Calculated properties

According to MACE-MPA-0 (machine-learned potential), Al6Ni(11-20) [R-3m] (4.2 Å film) has a surface energy of 1.09 J/m².
At the HSE06@PBE level, a 2D form of ordered In0.5Ga0.5S [R3m] (1 layer) (remark: doubtful) shows an electron affinity of 4.25 eV.
At the HSE06@PBE level, CsCNO(100) [Pnma] (11.7 Å film) shows an electron affinity of 1.12 eV.
At the HSE06@PBE level, LiSi2N3(110) [Cmc2_1] (4.6 Å film) shows an electron affinity of 1.60 eV.
According to HSE06@PBE, Ge substituting for N (site 4 of 4) in α-Si3N4 [P31c] (1 in 16) has a calculated widest gap near the Fermi level of 2.450 eV, a calculated gap between filled and empty levels of 1.425 eV, a net spin moment of the cell of 1 μB and a largest spin moment on one atom of 0.184 μB. As measured, undoped Si3N4 (P31c) has an optical gap of 5.6 eV (powder, diffuse reflectance edge).
At the r2SCAN level, a (11-20)-oriented film of Sn2LiAs2 (about 8 Å thick) shows a work function of 4.13 eV.
At the PBEsol level, the neutral point defect Sc_In in AlGaInScN4 [P2/m] (32-atom cell, from the pure elements) shows a formation energy of -4.60 eV.
At the r2SCAN+D3(BJ) level, W3NbSe3S5 [Pm] shows a mean distance from Se to its 3 nearest neighbours of 2.593 Å and a mean distance from S to its 3 nearest neighbours of 2.439 Å.
At the PBE+D3(BJ) level, the (11-20) surface of CdZnO2 [R3m] (3.4 Å film) shows an ionization energy of 5.60 eV.
At the PBE+D3(BJ) level, the (11-20) surface of Zn3S2Se [P3m1] (3.9 Å film) shows an electron affinity of 3.20 eV.
At the PBE+D3(BJ) level, the point defect Cd_Ga (next to 1 Ga and 3 Te) in ordered GaTe0.5Se0.5 [P-6m2] (1 in 16) shows a lattice constant a of 3.938 Å, a lattice constant c of 16.36 Å, a mean distance from the doped site to its 4 nearest neighbours of 2.713 Å and a change in volume per atom of -0.308 %.
At the r2SCAN+D3(BJ) level, the point defect Sc_Hf (3-fold site) in Hf2S2SeTe [P3m1] (12.5% Sc) shows a lattice constant a of 3.724 Å, a lattice constant c of 12.52 Å, a mean distance from the doped site to its 3 nearest neighbours of 2.538 Å and a change in volume per atom of -0.053 %.
At the PET-OMat-S (machine-learned potential) level, a 2D form of α-SnSe [Pnma] (1 layer) (remark: doubtful: it includes the strain energy of another functional's geometry) shows a formation energy of -0.41 eV per atom.
At the PBEsol level, TaHfC2(10-10) [R-3m] (3.7 Å film) shows a surface energy of 3.28 J/m².
At the PBEsol level, PtZrSi2 [Pmn2_1] shows a density of states within about 0.2 eV of the Fermi level of 0.273 states/eV per atom.
At the BLYP level, the point defect Ga_Si in Si2N2O [Cmc2_1] (1 in 12) (remark: doubtful: it includes the strain energy of another functional's geometry) shows a substitution energy of 3.90 eV.